Simulation summary

crystal & symmetry & case & theory & remark & result & experimental value \\
\hline
NaAg$_2$Cl$_3$ (sodium silver chloride) & Immm & - & r2SCAN meta-GGA & - & lowest optical phonon frequency at Γ (imaginary shown as negative) -83.54 cm-1; ε$_∞$ (isotropic average) 3.518; zero-frequency electronic refractive index (directional average) 1.876 & - \\
RePt$_8$ intermetallic & I4/mmm & - & PET-OMat-S (machine-learned potential) & - & ΔH$_f$ -0.07 eV per atom & - \\
AlZn$_3$ intermetallic & R$\bar{3}$m & +3% biaxial strain parallel to (0001) & r2SCAN meta-GGA & without LO-TO splitting & maximum zone-center phonon frequency (no LO-TO splitting) 289 cm-1 & - \\
TiSiC2 & P-4m2 & +0.8% uniaxial strain along [100] & SCAN & - & volume 11.8 Å³/atom & - \\
Ti$_2$Pt$_2$GeSi & R3m & - & PET-OMAD-S (machine-learned potential) & - & bulk modulus K 164 GPa & - \\
LaCo5Al2 & I4/mmm & - & PET-OMat-S (machine-learned potential) & - & lowest optical phonon frequency at Γ (imaginary shown as negative) 55.47 cm-1 & - \\
Cd3SSeTe & Imm2 & - & PET-OMat-S (machine-learned potential) & - & VRH shear modulus G 15.12 GPa; Young's modulus E in the Hill approximation 40.63 GPa; ν$_{VRH}$ 0.343; longitudinal wave speed c$_L$ in a polycrystal 3.489 km s⁻¹; transverse elastic wave velocity in the polycrystal 1.704 km s⁻¹; Debye temperature from elastic constants 182.2 K & - \\
LaAgAlIn intermetallic & F$\bar{4}$3m & - & r2SCAN meta-GGA & - & ΔH$_f$ -0.31 eV per atom & - \\
CoNi$_2$Cu$_3$Sn$_6$ intermetallic & R$\bar{3}$ & - & DFT (PBEsol) & - & volume 17.4 Å³/atom & - \\
BaMg$_2$As$_2$O$_8$ & R$\bar{3}$ & - & r2SCAN meta-GGA & - & static relative permittivity 10.2 & - \\
AgHg2BSe4 & I-4 & +0.8% biaxial strain in the (001) plane & r2SCAN meta-GGA & - & strain energy 0.546 meV atom⁻¹; mean in-plane normal stress in the tension-positive convention 0.448 GPa & - \\
KH (potassium hydride) & P6$_3$/mmc & - & r2SCAN meta-GGA & - & lowest optical phonon frequency at Γ (imaginary shown as negative) 82.61 cm-1; ε$_∞$ (isotropic average) 2.591; zero-frequency electronic refractive index (directional average) 1.610; double refraction (n$_e$ − n$_o$) -0.002 & KH (Fm-3m): refractive index = 1.453 (at 589 nm, 298 K) \\
Zn$_2$TeSe & Cm & +1.6% biaxial strain parallel to (001) & DFT (PBEsol) & - & lowest optical phonon frequency at Γ (imaginary shown as negative) 36.14 cm-1 & - \\
Al4PAs3 & Pmm2 & - & PET-OMat-S (machine-learned potential) & - & bulk modulus K 71 GPa & - \\
CdHg$_2$Te$_3$ (cadmium mercury telluride) & P3m1 & - & r2SCAN meta-GGA & - & lowest optical phonon frequency at Γ (imaginary shown as negative) 19.04 cm-1; orientation-averaged phonon thermal conductivity at 300 K 1.264 W/(m K); lattice thermal conductivity perpendicular to the c axis at 300 K 1.276 W/(m K); c-axis lattice thermal conductivity at 300 K 1.239 W/(m K); mean κ$_{lat}$ of the monoisotopic crystal at T = 300 K 1.268 W/(m K) & - \\
TiSe2 & P21/c & - & HSE06 hybrid DFT & - & calculated lowest direct bandgap 0.791 eV & TiSe2 (P-3c1): band gap = 0.11 eV (film, 2 layers, 10 K, ARPES) \\
IrSF & P3m1 & - & vdW-DF-C09 & without LO-TO splitting & maximum zone-center phonon frequency (no LO-TO splitting) 467 cm-1 & - \\
Au$_2$SnSb (gold tin antimonide) & R$\bar{3}$m & - & DFT (PBEsol) & - & unit-cell edge length a 4.010 Å; c lattice constant 19.43 Å; mass per unit volume 11.68 g/cm³; mean distance to the closest neighbouring atom 2.825 Å & - \\
Pt$_2$RhAl intermetallic & P4/mmm & - & r²SCAN+rVV10 & - & DOS near E$_F$ (about ±0.2 eV) 0.614 states/eV per atom; average Fermi velocity 5.286 10⁵ m/s & - \\
CoIn$_2$Cu intermetallic & P4/mmm & - & HSE12s & not the ground state; doubtful: it relaxed to a cell whose proportions differ from the given one's by over 8% & calculated bandgap energy 0.00 eV & - \\
Cs$_3$KAu$_2$P$_2$ (cesium potassium gold phosphide) & Pm & at the lattice parameters of Cs$_3$KAg$_2$P$_2$ & HSE06 hybrid DFT & - & calculated bandgap energy 1.36 eV & - \\
Mg$_2$SiO$_4$ & I$\bar{4}$2d & - & r2SCAN meta-GGA & - & ΔH$_f$ -3.07 eV per atom & Mg2SiO4 (Pnma): formation enthalpy = -2174 kJ/mol (298 K) \\
InTe & R3m & - & HSE06+D3(BJ) & - & calculated bandgap energy 0.83 eV & InTe (I4/mcm): band gap = 0.22 eV (polycrystal, optical absorption) \\
Cr$_3$Si (chromium silicide) & Fm$\bar{3}$m & - & SevenNet-0 (machine-learned potential) & - & lowest optical phonon frequency at Γ (imaginary shown as negative) 67.51 cm-1 & - \\
Mg$_2$Zn$_3$Se$_4$Te & Imm2 & 2 GPa & TPSSh & - & calculated bandgap energy 2.22 eV & - \\
Al$_3$BN$_4$ & P$\bar{4}$3m & 3 GPa & DFT (PBEsol) & - & lowest optical phonon frequency at Γ (imaginary shown as negative) 331.7 cm-1; ε$_∞$ (isotropic average) 4.871; zero-frequency electronic refractive index (directional average) 2.207; double refraction (n$_e$ − n$_o$) 0.000 & - \\
NiAl$_4$ intermetallic & I4/mmm & - & DFT (PBEsol) & - & mass per unit volume 3.833 g/cm³; mean distance to the closest neighbouring atom 2.600 Å; unit-cell edge length a 2.774 Å; c lattice constant 18.76 Å; average of the 12 shortest interatomic distances from the Ni site 2.581 Å & - \\
Ti$_8$Fe$_2$ZnCd intermetallic & I4/mmm & uniaxial [001] strain of +1.5% & r2SCAN meta-GGA & - & lowest optical phonon frequency at Γ (imaginary shown as negative) 105.0 cm-1 & - \\
RbCdYF6 & P312 & - & HSE06 hybrid DFT & without LO-TO splitting & maximum zone-center phonon frequency (no LO-TO splitting) 449 cm-1 & - \\
CaS$_2$ (calcium sulfide) & I4/mcm & - & r2SCAN meta-GGA & - & mass per unit volume 2.752 g/cm³; mean distance to the closest neighbouring atom 2.385 Å; unit-cell edge length a 5.913 Å; c lattice constant 7.194 Å; average of the 8 shortest interatomic distances from the Ca site 2.947 Å & - \\
GaAlN$_2$ (gallium aluminum nitride) & P4/nmm & 8 GPa & DFT (PBEsol) & - & volume 8.6 Å³/atom & - \\
BaSb$_2$O$_6$ & Pbam & - & PET-OMat-S+D3(BJ) (machine-learned potential) & - & lowest optical phonon frequency at Γ (imaginary shown as negative) 63.24 cm-1 & - \\